DFT results

Crystal	Space group	Case	measured	Functional	Atomic volume [A^3/atom]
BaMgAg2V2O8	P-3	+1.6% uniaxial strain along [0001]	-	DFT-HSE06	13.8
CH4Bi2O	P-421m	at 3 GPa	-	r2SCAN+rVV10	18.0
Sc2CoRh3Sn2	Fmmm	-	-	PET-OMat-S (machine-learned potential)	16.5
cubic Ru-Zn compound RuZn	No. 221	-	-	DFT-PBEsol	13.2
monoclinic mercury tin sulfide Hg₅Sn₂S₇	No. 12	at 2 gigapascals	-	DFT-PBEsol	20.5
Ti2ZnGa	P4/mmm	+1.2% biaxial strain in the (001) plane	-	PET-OMat-S (machine-learned potential)	15.7
triclinic C₄H₅N₃O₂	No. 1	at 4.5 gigapascals	C4H5N3O2 (P1) at ambient pressure: volume 9.69 Å³/atom (105 K, diffraction)	rVV10	7.9
Co5Al4Si	P4/mmm	-	-	PET-OMat-S (machine-learned potential)	11.4
cubic rubidium lead rhodium fluoride RbPbRhF₆	No. 216	-	-	DFT-HSE06	15.3
InGa3Al4As8	C2	at 4.5 GPa	-	DFT-HSE06	22.3
trigonal Co-Ni-Al compound CoNi₄Al₅	No. 156	biaxial ε∥ = -1.2%, (0001) plane	-	MACE-MPA-0 (machine-learned potential)	12.6
cubic Fe-Cr-Mn compound Fe₂CrMn	No. 225	-	-	SOGGA11	11.9